Simulation summary

r²SCAN predicts that ScTiSnN (P-3m1) has a stiffness matrix element C33 of 261.1 GPa, a stiffness matrix element C44 of 83.58 GPa, a VRH Poisson's ratio of 0.233, a polycrystalline longitudinal sound velocity of 6.395 km s⁻¹, an isotropic aggregate V_S of 3.772 km s⁻¹ and an elastic-constant Debye temperature T_D of 497.4 K.
PBEsol gives MgPb4S5 (R-3m) a volume of 24.0 Å³/atom.
BLYP+D3 predicts that KClF6 (R-3m) has a stiffness matrix element C13 of 23.77 GPa, a stiffness matrix element C33 of 69.55 GPa, a stiffness matrix element C44 of 14.27 GPa, a VRH Poisson's ratio of 0.322, a polycrystalline longitudinal sound velocity of 4.834 km s⁻¹ and an isotropic aggregate V_S of 2.479 km s⁻¹.
HSE06+D3(BJ) gives Bi2Se2Te (Pm) a volume of 29.0 Å³/atom. When Bi2Se2Te (R-3m) is measured, the volume is 29.43 Å³/atom (diffraction).
HSE06 gives CsNa2SbSe4 (I-42m) a computed minimum vertical band gap of 2.733 eV.
PET-OMat-S (machine-learned potential) gives Cd3Zn4S3Te4 (R3m) a Voigt–Reuss–Hill shear modulus of 17.56 GPa, an aggregate Young's modulus Y (VRH) of 46.49 GPa, a stiffness matrix element C11 of 67.06 GPa, a stiffness matrix element C12 of 30.79 GPa, a stiffness matrix element C13 of 28.31 GPa and a stiffness matrix element C33 of 89.33 GPa.
HSE06 gives BaVO3 (P2_1/m) (lattice fixed to that of SrVO3) a magnetic moment per atom of 0.20 μB per atom.
r²SCAN predicts that LaZr2Ir2 (I4/mmm) has a volume of 22.9 Å³/atom.
HSE06 predicts that SrAg2F8 (I422) has a RI at 589 nm of 1.618, an optical constant k at λ = 589 nm of 0.000, a RI at 193 nm of 1.675 and an optical constant k at λ = 193 nm of 2.124.
MACE-MPA-0 (machine-learned potential) gives CoPtNi4 (C2/m) a bulk modulus B_0 of 219 GPa.
PBEsol gives Hf2MnOs3 (R-3m) a density of states N(E) averaged over approximately E_F ± 0.2 eV of 0.895 states/eV per atom, a spin polarisation near the Fermi level of -6.81 % and a largest atomic spin magnetic moment of 2.130 μB.
r²SCAN predicts that CsMoSO6 (P312) has a magnetic moment per atom of 0.11 μB per atom.